Simulation summary

Formula & Symmetry & Case & Functional & Remark & Result & measured \\
\hline
BaPtSi3 & I4mm & (100) surface, 11.0 Å film & PBEsol & - & average DOS within approximately ±0.2 eV of the Fermi level 0.418 states/eV per atom & - \\
Nb$_6$Mo$_5$Al & No. 12 & neutral Mo vacancy (site 2 of 3), 24-atom cell & PBEsol & - & average DOS within approximately ±0.4 eV of the Fermi level 0.741 states/eV per atom & - \\
Pb$_7$S$_2$Se$_2$Te$_3$ & No. 2 & (110) surface, 8.5 Å film & HSE06 & - & ionization potential (IP) 5.0 eV & - \\
MnRh$_2$Ga & No. 225 & - & PET-OMat-S (machine-learned potential) & - & volume per atom 14 Å3/atom & - \\
TiNb$_4$TaC$_6$ & No. 1 & - & optB88-vdW & - & average DOS within approximately ±0.4 eV of the Fermi level 0.343 states/eV per atom & - \\
FeRh$_2$Co & No. 119 & - & PBEsol & - & ΔH$_f$ 0.0 eV atom⁻¹ & - \\
Ti$_4$AuZn & No. 123 & - & TM & doubtful: it includes the strain energy of another functional's geometry & ΔH$_f$ -0.3 eV atom⁻¹ & - \\
KZrSe$_2$F & No. 11 & substitutional S impurity at the Se site (5-fold site), 1 in 16 & MS-PBEl & doubtful: it includes the strain energy of another functional's geometry & substitution energy E$_{sub}$ -0.3 eV & - \\
Ta3Pd & Cmmm & (100) surface, 8.6 Å film & r2SCAN+SOC & - & surface formation energy 2.8 J/m² & - \\
TaNbCu2Al2 & Amm2 & neutral Nb vacancy, 36-atom cell, from the pure elements & vdW-DF3-opt1 & doubtful: it includes the strain energy of another functional's geometry & defect formation energy 3.1 eV & - \\
full-Heusler FeCo$_2$Ge & - & substitutional Cr impurity at the Co site, 1 in 16 & r²SCAN & doubtful & substitution energy E$_{sub}$ 0.9 eV & - \\
Cr$_5$Fe$_3$ & No. 65 & - & r2SCAN+rVV10 & - & average DOS within approximately ±0.2 eV of the Fermi level 0.629 states/eV per atom; spin polarisation near the Fermi level 17.27 %; largest on-site spin moment 2.681 Bohr magnetons & - \\
GdNbO$_4$ & No. 15 & substitutional vanadium impurity at the Nb site, 1 in 4 & r²SCAN & - & net spin magnetization integrated over the cell 28 Bohr magnetons; largest on-site spin moment 6.936 Bohr magnetons & - \\
NaSr$_2$TlCl$_6$ & No. 146 & substitutional Ag impurity at the Sr site (site 2 of 2), 1 in 8 & MVS & - & net spin magnetization integrated over the cell 0.997 Bohr magnetons; largest on-site spin moment 0.269 Bohr magnetons & - \\
Pb4SnS5 & R-3m & (11-20) surface, 4.2 Å film & HSE06 & - & computed electronic band gap 2.2 eV & bulk Pb0.8Sn0.2S (alloy, Pnma): band gap = 1.22 eV (295 K, diffuse reflectance) \\
Li2MgI4 & Cmmm & Se substituting for I (5-fold site), 1 in 16 & r²SCAN & doubtful: differences from other cells or methods may come from unequal k-meshes, smearings or other settings & largest on-site spin moment 0.567 Bohr magnetons & - \\
HfNH & No. 216 & - & r²SCAN & - & computed largest eigenvalue gap in the neighborhood of the Fermi level 2.438 eV; computed energy of the lowest unoccupied state relative to the highest occupied state 2.438 eV & - \\
In$_6$P$_3$AsSb$_2$ & No. 6 & neutral As on the In site (site 4 of 6), 24-atom cell & LAK & - & net spin magnetization integrated over the cell 0.071 Bohr magnetons; largest on-site spin moment 0.012 Bohr magnetons & - \\
Sn$_3$Ge$_6$Si & No. 8 & substitutional Al impurity at the Ge site (site 2 of 6), 1 in 18 & optPBE-vdW & - & substitution energy E$_{sub}$ -0.1 eV & - \\
UReB$_3$ & No. 194 & substitutional Hf impurity at the U site, 1 in 6 & SCAN+rVV10 & - & average DOS within approximately ±0.4 eV of the Fermi level 0.489 states/eV per atom & - \\
BaCu2GaS4 & I-42m & (100) surface, 12.7 Å film & r²SCAN & - & surface formation energy 0.3 J/m² & - \\
WSTe & Cm & neutral Te-on-S antisite (site 4 of 4), 24-atom cell, from the pure elements & PET-MAD-S 1.6 (machine-learned potential) & doubtful: it includes the strain energy of another functional's geometry & defect formation energy 1.3 eV & - \\
Mg$_2$SiO$_4$ & No. 164 & substitutional Se impurity at the Si site, 1 in 6 & mBEEF & doubtful: it includes the strain energy of another functional's geometry & substitution energy E$_{sub}$ 8.4 eV & - \\
Sr$_8$In$_2$P & No. 2 & neutral interstitial In, 33-atom cell & HSE06 & - & average DOS within approximately ±0.4 eV of the Fermi level 0.651 states/eV per atom & - \\